DFT results

Calculations on C$_{26}$H$_{16}$O$_2$ (space group P2$_1$/c, monoclinic) (at 1 GPa) with rVV10 yield a volume of 9 Å³ per atom. As measured, C26H16O2 (P21/c) at ambient pressure has a volume of 10.26 Å³/atom (296 K, diffraction). With EAM (force field), we obtain for AgNiPt$_2$Ti$_8$ (space group P2/m, monoclinic) (remark: without LO-TO splitting) a top optical phonon of 295 cm⁻¹. With SOGGA11, we obtain for CdCoFe (space group P3m1, trigonal) a density of states within about 0.2 eV of the Fermi level of 1.167 states/eV per atom, a spin polarisation near the Fermi level of -59.46 % and a largest spin moment on one atom of 2.578 μB. Calculations on C$_5$H$_{11}$NO$_5$ (space group Cc, monoclinic) (at 4 GPa) with HSE06+D3 yield a lattice constant a of 9.037 Å, a lattice constant b of 10.02 Å, a lattice constant c of 7.628 Å, a density of 1.754 g/cm³, a mean distance to the nearest neighbour of 1.096 Å and a shortest distance from H to its first shell of neighbours of 0.982 Å. Calculations on cesium silver bismuth bromide (Cs$_2$AgBiBr$_6$) (space group Fm$\bar{3}$m, cubic) (at 3 GPa) with PBEsol yield a lattice constant a of 10.87 Å, a density of 5.500 g/cm³, a mean distance to the nearest neighbour of 2.904 Å, a shortest distance from Cs to its first shell of neighbours of 3.842 Å, a longest distance from Cs to its first shell of neighbours of 3.842 Å and a change in volume of -8.410 %. As measured, Cs2AgBiBr6 (cubic double perovskite, Fm-3m) at ambient pressure has a = 11.278 Å (300 K, neutron powder diffraction). Calculations on CaNb$_2$O$_6$Sr (space group Pmn2$_1$, orthorhombic) (+2.25% uniaxial strain along [010], other dimensions held) with PBEsol+DMFT yield a largest lasting moment of a d shell in the paramagnet of 0.235 μB, a largest instantaneous moment of a d shell of 1.498 μB and a mass enhancement of the quasiparticles of 1.287. With r2SCAN, we obtain for InAlSb2 (space group R3m) (+1% biaxial strain in the (0001) plane) a calculated smallest direct gap of 0.786 eV. With r2SCAN, we obtain for CoNiRh$_4$Zr$_2$ (space group Cmmm, orthorhombic) an energy of formation of -0.6 eV per atom. Calculations on F$_5$InMg (space group Immm, orthorhombic) with AM05 yield a volume of 14 Å³ per atom. Calculations on K2Ge2Se5 (space group P21/c) with PBEsol (remark: doubtful) yield a hole mass (harmonic mean over directions) of 2.039 m_e. Calculations on Al$_2$AuPd (space group P4/mmm, tetragonal) with HSE06 (remark: doubtful: it includes the strain energy of another functional's geometry) yield an energy of formation of -0.7 eV per atom. With OFR2, we obtain for CeNi (space group R-3m) a volume of 17 Å³ per atom. With PBEsol, we obtain for L12 TiPd3 (space group Pm-3m) (+2.4% biaxial strain in the (111) plane) (remark: doubtful: the average over energy may be far from the value at the Fermi level itself, and can even change the other way) a density of states within about 0.2 eV of the Fermi level of 0.626 states/eV per atom and a mean Fermi velocity of 1.995 10⁵ m/s. With WC, we obtain for GaIr (space group Pnma, orthorhombic) a density of states within about 0.2 eV of the Fermi level of 0.503 states/eV per atom. Calculations on GaNi$_4$SnTi$_2$ (space group P4/mmm, tetragonal) with LDA yield a density of states within about 0.2 eV of the Fermi level of 0.846 states/eV per atom. Calculations on AuSe$_2$Sr (space group C2/m, monoclinic) with HSE06 (remark: doubtful: the cells may differ in a second way, such as a distortion that only some of them made, so their differences needn't come from the stated change) yield a density of states within about 0.2 eV of the Fermi level of 0.721 states/eV per atom and a mean Fermi velocity of 2.824 10⁵ m/s.